Task: estimate the DFT-LDA result for BiLiPd2 in #225.
Answer: average DOS within approximately ±0.4 eV of the Fermi level 0.446 states/eV per atom

Task: estimate the GGA-PBE result for NaBiO2 in C2/c.
Answer: volume 16.1 Å3/atom
Experiment gives it a volume of 15.60 Å³/atom (diffraction).

Task: estimate the r2SCAN meta-GGA result for Cs2Rb2Mn2O5 in C2/c.
Answer: net magnetic moment μ 0.73 μB per atom

Q: What does GGA-PBE give for MoSn2 in #180 (+0.8% biaxial strain parallel to (0001))?
A: The energy relative to the unstrained structure is 1.737 meV/atom and the average in-plane stress (tensile positive) is 1.729 GPa.

Q: What does GGA-PBE give for AlGa5N6 in #157 (+1.5% biaxial strain parallel to (0001))?
A: The εs is 10.9.

Task: estimate the PW91 result for CoMnO2 in #141.
Answer: theoretical Eg 0.00 eV

Q: What does GGA-PBEsol give for GaO4V in #113?
A: The electron band mass is 1.02 m₀.

Q: What does PBE+D3(BJ) give for HfTe2 in P-3m1?
A: The volume is 28.6 Å3/atom.

Task: estimate the revPBE result for NaLaVO4 in I4mm (no spin).
Answer: volume 13.0 Å3/atom

Q: What does GGA-PBE give for GeN8Si3Sn2 in #6 (uniaxially strained by -3.6% along [001])?
A: The volume is 12.7 Å3/atom.

Task: estimate the GGA-PBE result for Mo2NbTi in #12 ([001], [010] shear strain component = +3%).
Answer: mean NN distance 2.702 angstrom, minimum distance from Ti to its nearest neighbors 2.702 angstrom and largest Ti–ligand distance in the first coordination shell 3.247 angstrom

Q: What does HSE06@PBE give for InGaS3 in R3c (+4.5% shear strain between [11-20] and [1-100]) (remark: doubtful: the step to a band edge, which was taken from another method's bands, may not hold here)?
A: The theoretical Eg is 0.94 eV.
As measured, unstrained InGaS3 (P61) has a band gap of 2.73 eV (imaging spectroscopic ellipsometry).